When Mo4TaN4 in I4/m is calculated with r²SCAN, the atomic volume is 11 Å^3/atom. We ran GGA-PBEsol on Co2PtAl4 in Imm2 and found that its atomic volume is 13 Å^3/atom. When YLuN2 in P-3m1 (under 4 GPa pressure) is calculated with r²SCAN (remark: doubtful), the optical constant k at λ = 589 nm is 0.809. We ran r²SCAN+D3(BJ) on Al3Se2S in P3m1 (under 3 GPa pressure) and found that its atomic volume is 22 Å^3/atom. When YZr7 in Immm is calculated with GGA-PBEsol, the average DOS within approximately ±0.2 eV of the Fermi level is 0.841 states/eV per atom. We ran MACE-MPA-0 (machine-learned potential) on PtCu5Co4 in P3m1 and found that its incompressibility is 162 GPa. When unstrained Pt3Ag (Pm-3m) is measured, the volume is 14.83 Å³/atom (diffraction). When L12 Pt3Ag in Pm-3m (-1% uniaxial strain along [110]) is calculated with r²SCAN, the atomic volume is 16 Å^3/atom. We ran OFR2 on Rb2CaF2I2 in I4/mmm and found that its electron effective mass is 0.36 m_e. We ran HSE06 on Cd2Zn4S5Te in P3 (biaxially strained by -4.5% in the (0001) plane, cell otherwise fixed) and found that its calculated minimum direct band gap is 2.833 eV. We ran TM on LaSnSbO6 in P-31c and found that its formation energy from the elements is -2.3 eV atom⁻¹. We ran GGA-PBEsol on Ni4Au5 in I4/mmm and found that its average DOS within approximately ±0.2 eV of the Fermi level is 1.230 states/eV per atom and its largest atomic spin magnetic moment is 0.242 Bohr magnetons. We ran MACE-MPA-0 (machine-learned potential) on RuNiAl2 in P4/mmm and found that its incompressibility is 176 GPa.